First-principles data

Co₃Nb₂O₈ in P1̄, triclinic by SevenNet-l3i5 (machine-learned potential) (remark: without LO-TO splitting) → highest phonon wavenumber at q = 0 (without LO–TO splitting) 757 1/cm
monoclinic KO₃Cl by PBE0-1/3 → theoretical minimum direct band gap 9.092 eV [measured: band gap = 8.0 eV (reflection and photoemission yield spectra)]
BaCaCdSe3 in Cmcm by PBEsol (remark: without LO-TO splitting) → highest phonon wavenumber at q = 0 (without LO–TO splitting) 222 1/cm
Mg₃Zn₃S₂Te₃Se in Cm, monoclinic, uniaxial strain ∥ [010]: +1% by HSE06 → theoretical minimum direct band gap 2.497 eV
SrCoO6Br in P312, -0.5% uniaxial strain along [0001] by r²SCAN → strain energy per atom 0.131 meV/atom, uniaxial tensile stress (negative in compression) -0.685 GPa
HfZr2TiO8 in I-42m, +2% biaxial strain in the (001) plane by r²SCAN+D3(BJ) → atomic volume 11.2 A^3/atom
BaLaHf₂O₆ in P4/mmm, tetragonal by r²SCAN → electronic DOS in a window of about ±0.2 eV centered on the Fermi energy 0.427 states/eV per atom
Sr₃CaS₃O in P4/mmm, tetragonal by MACE-MPA-0 (machine-learned potential) → atomic volume 24.7 A^3/atom
SnS₂ (tin disulfide) in Fd3̄m, cubic, -3.6% [001] uniaxial strain, lateral dimensions fixed by PBEsol → strain energy per atom 6.507 meV/atom, uniaxial tensile stress (negative in compression) -2.555 GPa
Ba4As2HBr in R-3m, +3% biaxial strain in the (0001) plane by PBEsol → strain energy per atom 5.465 meV/atom, average in-plane stress (σxx + σyy)/2 (tensile > 0) 0.892 GPa
NaLiCdO2 in P3m1, -3% biaxial strain in the (11-20) plane by PBEsol → atomic volume 11.9 A^3/atom
CaAgGa₂Si in Imm2, orthorhombic, in the unit cell of CaCuGa₂Si by rSCAN → theoretical bandgap energy 0.00 eV